* LiSrMoN<sub>3</sub> (Pna2<sub>1</sub>, No. 33): HSE06 calculated band gap 3.48 eV
* Bi2OS2 (P4/nmm): optB86b-vdW calculated band gap 0.91 eV; vs measured: band gap = 0.99 eV (tetragonal layered, CeOBiS2 type, powder, diffuse reflectance)
* Li<sub>2</sub>Sr<sub>2</sub>As<sub>2</sub>Te (R-3m, No. 166): PBE calculated band gap 0.22 eV
* KNaLuF<sub>5</sub> (Ama2, No. 40): HSE06 calculated band gap 8.45 eV
* Br2Cl (C2): HSE06 calculated band gap 2.63 eV
* In2CrVO6 (R3): r2SCAN+U calculated band gap 1.39 eV
* Hg<sub>3</sub>SiS<sub>2</sub>F<sub>6</sub> (P-3m1, No. 164): HSE06 calculated band gap 4.45 eV
* RbNa<sub>3</sub>HF<sub>3</sub> (Pm-3m, No. 221), start: r²SCAN: GW (G0W0 from r2SCAN) calculated band gap 8.41 eV
* Cs<sub>2</sub>LiYF<sub>6</sub> (Fm-3m, No. 225): HSE06 calculated band gap 9.65 eV
* Zn4SI6 (R3): HSE06 calculated band gap 3.47 eV
* Li<sub>2</sub>PbSiO<sub>4</sub> (I-42m, No. 121): HSE06 calculated band gap 4.43 eV
* ScI3 (P63/mmc): r2SCAN+rVV10 calculated band gap 1.60 eV
* Sc<sub>2</sub>Se<sub>3</sub> (C2/m, No. 12): HSE06 calculated band gap 1.40 eV; vs measured: Sc2Se3 (Fddd): band gap = 2.13 eV
* TlCaCl<sub>3</sub> (Pnma, No. 62): HSE06 calculated band gap 5.37 eV
* Ba<sub>3</sub>SiO (R-3c, No. 167): DD-r2SCANH with spin-orbit coupling calculated band gap 0.50 eV; vs measured: Ba3SiO (orthorhombic inverse perovskite, Pnma): band gap = 0.62 eV (ceramic, 300 K, diffuse reflectance)
* hexagonal La2O2S (P-3m1): HSE06 calculated band gap 4.10 eV
* BaPt<sub>3</sub>Se<sub>4</sub> (P4/m, No. 83): r2SCAN calculated band gap 1.05 eV
* ordered CsTe<sub>0.5</sub>Se<sub>1.5</sub> (Cm, No. 8): HSE06 calculated band gap 1.98 eV
* ordered Sr<sub>1.5</sub>Ca<sub>1.5</sub>PN (R32, No. 155): PBEsol calculated band gap 0.92 eV
* Ga4P3SCl (Pca21): HSE06 calculated band gap 2.68 eV
* Nb3Cr3C (Fd-3m): r2SCAN calculated band gap 0.00 eV
* WS<sub>4</sub> (Cm, No. 8): HSE06 calculated band gap 1.89 eV
* Pb<sub>2</sub>(BO<sub>3</sub>)F (Cm, No. 8): HSE06 calculated band gap 4.58 eV
* Mg<sub>2</sub>FeH<sub>6</sub> (Fm-3m, No. 225): r2SCAN calculated band gap 2.48 eV